Al2 Co2 Ti1 W1 (P4̄m2) ((2,2) superlattice) was studied in EAM (force field), where its shear modulus (VRH average) equals 51.78 GPa and its E_Hill equals 139.1 GPa.

ordered MgTe₀.₅Se₀.₅ (P4/nmm) ((2,2) superlattice) was studied in PBE, where its volume equals 23.9 Å³ per atom.

Mo2SSe3 (P3m1) was studied in PBE+D3(BJ), where its electron effective mass m* equals 0.55 m_e.

AlInMnNi (P4/mmm) (4 + 4 superlattice) was studied in PBE, where its density of states within about 0.4 eV of the Fermi energy equals 0.578 states/eV per atom, its spin polarization near EF equals -9.53 % and its maximum local spin moment equals 3.146 μB.

CrFeCN (P-6m2) (3 + 3 superlattice) was studied in BLYP, where its density of states within about 0.4 eV of the Fermi energy equals 0.779 states/eV per atom, its spin polarization near EF equals 5.28 % and its maximum local spin moment equals 2.130 μB.

A free-standing 2D crystal of Bi1 Ge1 S4 Sb1 (double layer, interlayer rotation 180°, S at the Ge top site) was studied in rev-vdW-DF2, where its bilayer E_bind per unit area equals 0.316 J m-2.

A free-standing 2D crystal of Se1 Te2 Y2 (double layer, interlayer rotation 180°, Te at the Y top site) was studied in HSE06 (remark: doubtful), where its ionisation energy equals 6.24 eV.

Within CHGNet 0.3.0 (machine-learned potential), CdSe (cadmium(II) selenide) (Fm3̄m) is found to have a volume of 24.3 Å³ per atom. When CdSe (P63mc) is measured, the volume is 28.05 Å³/atom (diffraction).

Within PET-OMAD-S (machine-learned potential), Al3 As1 P1 Sb1 (P3m1) is found to have a formation energy from the elements of -0.32 eV per atom.

LaYO₃ (lanthanum yttriate) (P3̄m1) ((2,2) superlattice) was studied in PBE, where its relative permittivity εr (electronic contribution, averaged over directions) equals 4.635.

Within PBE, Gd1 Ge1 Sn1 (I4̄m2) is found to have a formation energy from the elements of -0.46 eV per atom.

A sheet of InGaS2 was studied in PBE+D3 (remark: doubtful), where its electron affinity χ equals 4.30 eV.

CoRhNi2Cu2 (Pmm2) (1 + 1 superlattice) was studied in PBEsol, where its density of states within about 0.4 eV of the Fermi energy equals 1.221 states/eV per atom, its spin polarization near EF equals -49.21 % and its maximum local spin moment equals 1.705 μB.

Within r2SCAN, a free-standing 2D crystal of WSe₂ (tungsten(IV) selenide) (double layer, interlayer rotation 180°, Se–Se eclipsed across the interface) is found to have an electron affinity χ of 3.64 eV.

Within MACE-MPA-0 (machine-learned potential), Ga3AlN2SbP (Cm) (1 + 1 superlattice) is found to have a shear modulus (VRH average) of 23.06 GPa, an E_Hill of 59.39 GPa, a highest zone-center phonon frequency of the computed cell of 690.9 cm^-1, a Poisson's ratio (Voigt–Reuss–Hill average) of 0.288, an aggregate compressional wave velocity VP of 4.056 km s⁻¹ and an aggregate shear-wave velocity VS of 2.213 km s⁻¹.

C2 Pb1 Si1 (P6₃mc) was studied in PBE+D3(BJ), where its electron effective mass m* equals 0.29 m_e.

A free-standing 2D crystal of MoS₂ (molybdenum(IV) sulfide) (parallel bilayer, S-on-Mo stacking) was studied in WC (remark: doubtful), where its electron affinity χ equals 4.29 eV.

Mo2TeSSe2 (R3m) (1 + 1 superlattice) was studied in LDA, where its volume equals 20.1 Å³ per atom.

Ag1 Cu2 Ni1 (I4/mmm) was studied in SevenNet-0 (machine-learned potential), where its formation energy from the elements equals 0.14 eV per atom.

Within PBEsol, Al2 Bi1 Sb1 Ti4 (Pmmm) ((1,1) superlattice) is found to have a density of states within about 0.4 eV of the Fermi energy of 0.853 states/eV per atom.

Within PBE+D3, a free-standing 2D crystal of Bi1 Sb1 Te3 is found to have an electron affinity χ of 4.37 eV.

ordered In₀.₅Al₀.₅N (I4̄2d) was studied in LDA, where its calculated band gap equals 1.48 eV. When In0.5Al0.5N (alloy, wurtzite, P63mc) is measured, the optical gap is 2.56 eV (film, sputtered on sapphire, degenerate n-type 10^20-10^21 cm-3, Burstein-Moss shifted).

A free-standing 2D crystal of Hf1 S1 Se1 (double layer, interlayer rotation 180°, S–S eclipsed across the interface) was studied in LDA, where its ionisation energy equals 5.80 eV.

Within HSE06, a free-standing 2D crystal of InTe (indium(II) telluride) (double layer, interlayer rotation 180°, Te–Te eclipsed across the interface) is found to have a calculated minimum direct band gap of 1.930 eV.

Within PET-OMat-S (machine-learned potential), LuIr3B2 (P6/mmm) is found to have a formation energy from the elements of -0.68 eV per atom.

Within WC, ordered Pb₂CSi₀.₅Ge₀.₅ (Pm) ((1,1) superlattice) is found to have a formation energy from the elements of 1.09 eV per atom.

A sheet of ZrS2 (two layers, parallel, S over S) was studied in PET-MAD-S 1.6+D3(BJ) (machine-learned potential), where its bilayer E_bind per unit area equals 0.234 J m-2.

Ca4AsPO (I4mm) (3 + 3 superlattice) was studied in PBE, where its calculated band gap equals 1.18 eV.

Within rev-vdW-DF2, ordered Sn₀.₂₅Ge₀.₇₅S₀.₅Se₀.₅ (Pm) is found to have a mean bond length at the Se site for 3-fold coordination of 2.639 angstrom.

Within LDA, 2H-copper(I) aluminate (remark: doubtful: it includes the strain energy of another functional's geometry) is found to have a formation energy from the elements of -2.34 eV per atom.

Within PBEsol, ordered PbHf₀.₅Zr₀.₅O₃ (P4mm) ((1,1) superlattice) is found to have a D_calc of 9.115 g/cc, a mean NN distance of 2.134 angstrom, an a of 4.107 angstrom, a lattice constant c of 8.426 angstrom, a mean bond length at the Hf site for 6-fold coordination of 2.077 angstrom and a mean bond length at the Zr site for 6-fold coordination of 2.092 angstrom.

Within rSCAN, ordered Cs₀.₅K₀.₅AlF₄ (P4̄m2) ((1,1) superlattice) (remark: doubtful: it includes the strain energy of another functional's geometry) is found to have a formation energy from the elements of -3.53 eV per atom.